Task: estimate the HSE06 result for a neutral Nb-on-Si antisite in tetragonal NbNi$_2$Si$_2$ [I4/mmm] (25-atom supercell).
Answer: density of states within about 0.4 eV of the Fermi level 0.316 states/eV per atom

Task: estimate the LDA result for rhombohedral InS [R$\bar{3}$m].
Answer: hole mass (harmonic mean over directions) 0.262 m_e

Task: estimate the HSE06 result for a Zn atom occupying a Mg lattice site (site 4 of 4) in monoclinic Ca$_3$Mg$_7$Ag$_4$ [C2/m] (sublattice concentration 1/21).
Answer: density of states within about 0.4 eV of the Fermi level 0.449 states/eV per atom

Task: estimate the r2SCAN result for the (110) surface of ZrTi2C3 [I4/mmm] (8.9 Å film).
Answer: density of states within about 0.2 eV of the Fermi level 0.163 states/eV per atom

Q: What does r2SCAN give for As substituting for Nb in A15 Nb3Ge [Pm-3n] (1 in 24)?
A: The lattice constant a is 5.147 Å, the mean distance from the doped site to its 14 nearest neighbours is 3.033 Å and the change in volume per atom is 0.028 %.

Q: What does LDA give for trigonal HfZrSSe$_3$ [P3m1]?
A: The theoretical widest gap near the Fermi level is 0.244 eV and the theoretical gap between filled and empty levels is 0.244 eV.

Task: estimate the r2SCAN result for a Hg atom occupying an Au lattice site (site 1 of 2) in monoclinic Mg$_4$Pd$_5$Au$_4$ [C2/m] (12.5% Hg substitution).
Answer: density of states within about 0.4 eV of the Fermi level 0.325 states/eV per atom

Task: estimate the HISS result for monoclinic Ta$_8$Nb$_2$C$_7$S [C2/m] (pair in the middle configuration) (remark: doubtful: it includes the strain energy of another functional's geometry).
Answer: interaction energy of the pair (negative for attraction) 0.125 eV

Task: estimate the HSE06 result for an Yb atom occupying a Sc lattice site in tetragonal Sc$_2$IrO$_6$ [P4$_2$/mnm] (sublattice concentration 1/8) (remark: doubtful: it includes the strain energy of another functional's geometry).
Answer: substitution energy 3.0 eV

Q: What does HSE06+D3(BJ) give for a neutral Sn monovacancy (site 2 of 5) in trigonal Sn$_5$S$_6$Se$_4$ [P3m1] (45-atom supercell)?
A: The theoretical widest gap near the Fermi level is 0.201 eV and the theoretical gap between filled and empty levels is 0.201 eV.
Experimentally, undoped SnS1.2Se0.8 (alloy, P-3m1) has a band gap of 1.71 eV (300 K, piezoreflectance).

Task: estimate the HSE06 result for monoclinic ZrReS$_4$ [C2/m] (remark: doubtful: the cells may differ in a second way, such as a distortion that only some of them made, so their differences needn't come from the stated change).
Answer: theoretical band gap 0.0 eV

Task: estimate the r2SCAN+rVV10 result for a substitutional Mo atom in trigonal Se [P3$_1$21] (3.7% Mo substitution) (remark: doubtful: the moment doesn't fit the electron count, so bands are partly filled on this k-mesh).
Answer: net spin moment of the cell 1 μB and largest spin moment on one atom 1.171 μB

Task: estimate the r2SCAN result for the (110) face of tetragonal YNb$_2$Ru$_3$ [P4/mmm] (4.4-Å-thick slab).
Answer: work function 4.0 eV

Q: What does r2SCAN give for a neutral Ir-on-Mg antisite in tetragonal MgIr$_2$In [P4/mmm] (32-atom simulation cell, with respect to the elemental phases)?
A: The formation energy is 2.2 eV.

Q: What does SG4 give for a Ga atom occupying an Al lattice site in orthorhombic TiCu$_6$Al [Pmm2] (sublattice concentration 1/4)?
A: The density of states within about 0.4 eV of the Fermi level is 0.470 states/eV per atom.

Task: estimate the r2SCAN result for Li substituting for Zn (next to 5 Pd, 1 Ti and 8 Zn) in TiPd2Zn3 [P4mm] (1 in 12).
Answer: density of states within about 0.4 eV of the Fermi level 0.455 states/eV per atom, spin polarisation near the Fermi level 5.97 % and largest spin moment on one atom 0.612 μB